{"compound": "Pd3Zn8", "space_group": "C2/m, monoclinic", "method": "PET-OMat-S (machine-learned potential)", "average volume per atom [Å³/atom]": 15}
{"compound": "B8 AlP", "system": "(11-20)-plane biaxial strain: -2.25%", "method": "GFN1-xTB (tight binding)", "strain energy per atom [meV per atom]": 7.299, "mean in-plane stress σ∥ (positive = tensile) [GPa]": -2.935}
{"compound": "CaTl2CdF6", "space_group": "P4/mmm, tetragonal", "system": "external pressure of 3 GPa", "method": "RS-DDH", "calculated minimum direct band gap [eV]": 6.657}
{"compound": "TaMoCo3Cu", "space_group": "R3m", "method": "AM05", "remark": "doubtful: the result may owe much to the strain of another method's geometry", "net magnetization [μB per atom]": 0.5}
{"compound": "ErCoIr4", "space_group": "Cmmm", "system": "at 10 GPa", "method": "PBEsol", "net magnetization [μB per atom]": 0.4}
{"compound": "cristobalite-type GeO2", "space_group": "P4_12_12, tetragonal", "lab value": "GeO2 (P42/mnm): volume = 9.21 Å³/atom (diffraction)", "method": "HSE06", "average volume per atom [Å³/atom]": 16}
{"compound": "W3Se3S2Te", "space_group": "Cm, monoclinic", "system": "shear strain of +2.25% between the [100] and [010] directions", "method": "r2SCAN+D3(BJ)", "hole eff. mass (directional harmonic avg.) [mₑ]": 0.801, "50th-percentile optical transition energy [eV]": 4.212, "strain energy per atom [meV per atom]": 2.618, "τ_shear [GPa]": 1.817}
{"compound": "LaPtSi2", "space_group": "Cmcm", "method": "SevenNet-0 (machine-learned potential)", "average volume per atom [Å³/atom]": 20}
{"compound": "C2H7NS", "space_group": "Cc", "system": "at 4.5 GPa", "method": "HSE06+D3", "remark": "doubtful: two programs disagree under rVV10", "electron effective mass m* [mₑ]": 1.16}
{"compound": "BiSb3As4Te4", "space_group": "Cm", "system": "on the lattice of BiSb3As4Se4", "method": "r2SCAN+D3(BJ)", "nearest-neighbor distance averaged over all atoms [Å]": 2.676, "average distance from the Te site to its 4 nearest neighbors [Å]": 2.974}
{"compound": "La4PdPt3Si4", "space_group": "C2, monoclinic", "method": "r2SCAN", "smallest first-neighbour distance of lanthanum [Å]": 3.181, "longest La bond length in the first coordination shell [Å]": 3.292}
{"compound": "MnNi6Ga", "space_group": "P-6m2", "method": "PBEsol", "net magnetization [μB per atom]": 0.6}